First-principles data

[CAM-B3LYP] fluorite CaF2, -0.75% uniaxial strain along [110]: calculated energy band gap = 12.62 eV [experimental value: unstrained CaF2 (Fm-3m): band gap 12.5 eV]
[evGW@r2SCAN] IrNaAg2H6 [#225]: calculated energy band gap = 4.69 eV
[r2SCAN+D3(BJ)] KB3S5 [#1], -1.2% uniaxial strain along [010]: calculated energy band gap = 2.84 eV
[r2SCAN-L] B2 IrAl [Pm-3m], -2.25% uniaxial strain along [001]: calculated energy band gap = 0.00 eV
[HISS] H2AsPZrO6 [#143]: calculated energy band gap = 7.51 eV
[HSE12] LiCa2SrBa [#123]: calculated energy band gap = 0.00 eV
[AM05] Mo2W2Si7Ge [#107]: calculated energy band gap = 0.00 eV
[HSE06] GeSi4C5 [I-4m2]: calculated energy band gap = 2.25 eV
[r2SCAN] Nb2BSb [#194]: calculated energy band gap = 0.00 eV
[vdW-DF2] Ir2NbZr2 [#71], on the lattice of Zr2NbCo2: calculated energy band gap = 0.00 eV
[HSE06] CdZnMg4Se6 [#1]: calculated energy band gap = 3.04 eV
[HSE06] TlBa2IO6 [#148]: calculated energy band gap = 3.09 eV
[B3PW91] PdP2 [#15]: calculated energy band gap = 1.38 eV [experimental value: band gap 0.65 eV]
[r2SCAN+rVV10] CdNi2Ca [#166], on the lattice of BaNi2Cd: calculated energy band gap = 0.00 eV
[PBEsol] As2S2Se [#58] (remark: doubtful: the gap is so narrow that the bands may be crossed or inverted): calculated energy band gap = 0.13 eV [experimental value: As2S2Se (amorphous): optical gap 1.79 eV (298 K, photon energy where absorption coefficient is about 8 cm-1, optical transmission)]
[HSE06] tetragonal CuSrO2, +2.4% uniaxial strain along [110]: calculated energy band gap = 0.00 eV [experimental value: CuSrO2 (Cmcm): optical gap 1.42 eV (roughly, for light polarised along the Cu–O chains, at 300 K, by optical absorption and photoreflectance, on a single crystal)]
[LDA] CaSnSSe [Pmm2]: calculated energy band gap = 0.00 eV
[r2SCAN] ordered AlP0.5As0.5 [#156]: calculated energy band gap = 2.08 eV
[DSH] CdHe2HfF6 [#225]: calculated energy band gap = 12.84 eV
[HSE06] Y3SeS2F3 [#155]: calculated energy band gap = 2.63 eV
[r2SCAN] Al3Ga3P4As2 [#25]: calculated energy band gap = 1.69 eV
[HSE06] In6PSb5 [#21]: calculated energy band gap = 0.34 eV
[HISS] Ba2SeH2 [#139], +1% biaxial strain in the (100) plane, other dimensions held: calculated energy band gap = 3.21 eV
[r2SCAN0] Y2CN2O2 [#164], +2.25% shear strain between [11-20] and [1-100]: calculated energy band gap = 6.08 eV
[HSE06] corundum V2O3, -1% biaxial strain in the (11-20) plane (remark: doubtful: it relaxed to a cell whose proportions differ from the given one's by over 8%): calculated energy band gap = 1.11 eV [experimental value: unstrained V2O3 (phase not stated): band gap 0.66 eV (low-temperature insulating phase)]
[revTPSS] GaW2C [#194], at 1.5 GPa: calculated energy band gap = 0.00 eV
[HSE06] Ga2TiMg [#123]: calculated energy band gap = 0.00 eV
[r2SCAN] rock-salt SrO [Fm-3m], +3.6% shear strain between [001] and [110]: calculated energy band gap = 3.70 eV [experimental value: unstrained SrO (NaCl type, Fm-3m): band gap 6.0 eV (approximate)]
[evGW@r2SCAN] Cd2Hg2S3Se [#156]: calculated energy band gap = 0.77 eV
[r2SCAN+SOC] Cu2Al2Se3S [C2]: calculated energy band gap = 1.66 eV
[PBEsol+D3(BJ)] GaSnAgF6 [#143] (remark: doubtful: this method may have relaxed the cell to another structure than the given one): calculated energy band gap = 3.52 eV
[HSE06+D3(BJ)] bulk Janus 3R-MoSSe, at 4 GPa: calculated energy band gap = 0.89 eV [experimental value: MoSSe (Janus 1H monolayer, P3m1): optical gap 1.75 eV (monolayer, 77 K, photoluminescence)]